formula	symmetry	case	experimental value	functional	remark	result
CH3Cl	P21/c	at 4 GPa	-	rVV10	-	calculated bandgap 5.0 eV
tetragonal Pd2AgSn	P4/mmm, tetragonal	-	-	PET-OMat-S (machine-learned potential)	-	c44 52.55 GPa; Poisson's ratio (Voigt–Reuss–Hill average) 0.378; polycrystalline longitudinal sound velocity 3.949 km s⁻¹; transverse wave speed c_T in a polycrystalline solid 1.747 km s⁻¹; Debye temperature (elastic) 227.2 K
tetragonal SrLaCu2Ge12	I4/mmm, tetragonal	+1% equibiaxial strain in (100)	-	r²SCAN	-	average volume per atom 21 Å3/atom
rhombohedral In3Ga4P3Sb4	R3m, rhombohedral	+2.25% [0001] uniaxial strain	-	PBEsol	-	E_strain 3.994 meV atom⁻¹; σ_uniaxial (tensile > 0) 2.022 GPa
cubic RuAgP	F-43m, cubic	-	-	PET-OMat-S (machine-learned potential)	without LO-TO splitting	highest phonon wavenumber at q = 0 (without LO–TO splitting) 276 cm^-1
orthorhombic HfCoSi	Pnma, orthorhombic	-1% equibiaxial strain in (010)	-	MACE-MPA-0 (machine-learned potential)	-	average volume per atom 14 Å3/atom
tetragonal MnPt6Ni	P4/mmm, tetragonal	-	-	r²SCAN	doubtful	average volume per atom 15 Å3/atom
SnSbSe	Pnna	on the lattice of SnAsSe	-	HSE06	-	calculated min. direct gap 1.653 eV
rhombohedral Hg8SeTe7	R3m, rhombohedral	-	-	MACE-MPA-0 (machine-learned potential)	-	formation energy per atom -0.2 eV per atom
Al2LaSi2	P4/mmm	-	-	HSE06	doubtful	DOS within ~0.2 eV of E_F 0.355 states/eV per atom
tetragonal Ni9SbSn2	P4/mmm, tetragonal	-	-	MACE-MPA-0 (machine-learned potential)	-	average volume per atom 13 Å3/atom
tetragonal LaZn3Al	I4mm, tetragonal	-	-	r²SCAN	-	average volume per atom 20 Å3/atom
tetragonal Cr5Te4	I4/m, tetragonal	in the unit cell of Ti5Te4	-	PBEsol	doubtful	magnetic moment per atom 0.8 μB per atom
monoclinic Pd8Sn2Bi	C2/m, monoclinic	-0.8% [100] uniaxial strain	-	BEEF-vdW	-	DOS within ~0.4 eV of E_F 0.450 states/eV per atom
tetragonal Ca2FeO3Cl	P4/nmm, tetragonal	+1% equibiaxial strain in (001)	unstrained Ca2FeO3Cl (P4/nmm): ordered moment 3.89 μB (for Fe, 4 K, neutron powder diffraction)	r²SCAN	-	DOS within ~0.4 eV of E_F 0.120 states/eV per atom; spin polarization near the Fermi level -48.98 %; maximum local spin moment 3.962 Bohr magnetons; E_strain 1.681 meV atom⁻¹; direction-averaged in-plane stress σ_ip (positive for tension) 2.023 GPa
orthorhombic Al5P2AsSb2	Imm2, orthorhombic	-	-	PBEsol	doubtful: it relaxed to a cell whose proportions differ from the given one's by over 8%	average volume per atom 24 Å3/atom
trigonal Ac2O3	P-3m1, trigonal	-1% equibiaxial strain in (0001)	-	HSEsol	-	calculated bandgap 4.8 eV
tetragonal ZnSeO4	I4_1/a, tetragonal	uniaxially strained by +1.5% along [100], zero transverse strain	-	rev-vdW-DF2	-	calculated bandgap 2.0 eV
monoclinic C12H6N2O2S2	P2_1/c, monoclinic	under 6 GPa	C12H6N2O2S2 (P21/c) at ambient pressure: volume 11.47 Å³/atom (171 K, diffraction)	r2SCAN+D3(BJ)	-	average volume per atom 9 Å3/atom
RbKC2O2	Cmcm	-	-	TASK	doubtful	hole eff. mass (directional harmonic avg.) 3.327 m_0
NbS	P-6m2	+0.75% uniaxial strain along [1-100]	-	rev-vdW-DF2	-	DOS within ~0.2 eV of E_F 0.632 states/eV per atom; mean Fermi velocity ⟨v_F⟩ 5.507 10⁵ m/s; E_strain 0.580 meV atom⁻¹; σ_uniaxial (tensile > 0) 1.645 GPa
trigonal TaNb7N4	P3m1, trigonal	-	-	MACE-MPA-0 (machine-learned potential)	-	formation energy per atom -0.8 eV per atom
cubic CrRu	Pm-3m, cubic	-	-	r2SCAN+SOC	-	DOS within ~0.2 eV of E_F 1.338 states/eV per atom; maximum local spin moment 2.606 Bohr magnetons; largest orbital moment magnitude on any atom 0.058 Bohr magnetons
tetragonal Cs2Ca2PAs	I-4m2, tetragonal	-	-	HSE06	-	total energy with respect to the P4mm-ordered phase -0.603 meV atom⁻¹